Calculated properties

cubic Y3InO6 in Ia-3 / DFT-HSE06 / calculated least direct gap 4.06 eV; vs expt.: Y1.5In0.5O3 (alloy, Ia-3): band gap = 4.7 eV (film, UV-vis transmission)
tetragonal ZnBe3Se4 in I-42m / DFT-HSE06 / calculated least direct gap 3.54 eV
orthorhombic LaAsTe in Pnma / DFT-HSE06 / calculated least direct gap 0.55 eV
Zn3WN4 in Pmn21 / DFT-HSE06 / calculated least direct gap 4.04 eV / density 7.36 g/cm³ / energy above competing phases -126 meV/atom
SrNi2(PO4)2·2H2O in C2/m / r2SCAN+U / calculated least direct gap 4.25 eV
orthorhombic Fe2Mo3O12 / r2SCAN+U+rVV10 / calculated least direct gap 2.96 eV
epsilon-In2S3 / DFT-HSE06 / calculated least direct gap 1.72 eV / calculated band gap with spin-orbit coupling 1.48 eV; vs expt.: In2S3 (β, I41/amd): smallest direct gap = 2.0 eV (300 K, optical), band gap = 2.0 eV (direct)
wurtzite CdSe in P63mc / DFT-HSE06 / calculated least direct gap 1.54 eV; vs expt.: band gap = 1.75 eV (298 K)
WO2F in C2/c / r2SCAN+U / calculated least direct gap 1.61 eV / calculated band gap with spin-orbit coupling 0.50 eV
monoclinic TaI4 in C2/m / HSE06+D3 / calculated least direct gap 1.02 eV / density 6.80 g/cm³ / energy above competing phases -7 meV/atom
RbAg3Te2 in C2/m / DFT-HSE06 / calculated least direct gap 1.01 eV
hexagonal InGa3Se4 in P6_3mc / DFT-HSE06 / calculated least direct gap 1.55 eV
Ba2La2O5 in Pnma / DFT-HSE06 / calculated least direct gap 3.94 eV / calculated band gap with spin-orbit coupling 3.82 eV / density 5.64 g/cm³ / energy above competing phases 56 meV/atom
monoclinic NaInGe2O6 in C2/c / r2SCAN+rVV10 / calculated least direct gap 3.45 eV
triclinic NiAuF6 in P-1 / DFT-HSE06 / calculated least direct gap 1.99 eV / calculated band gap with spin-orbit coupling 1.79 eV
MgCr2Se4 in C2/m / DFT-HSE06 / calculated least direct gap 1.59 eV / calculated band gap with spin-orbit coupling 0.99 eV